{"compound": "CsInF4", "space_group": "P4/mmm", "method": "DFT-PBE", "E_f [eV/atom]": -2.64}
{"compound": "RbPO3", "space_group": "Cmc21", "experimental value": "RbPO3 (P21/c): formation enthalpy -1237 kJ/mol (298.15 K, National Bureau of Standards evaluation of decomposition pressures)", "method": "DFT-PBE", "E_f [eV/atom]": -2.25}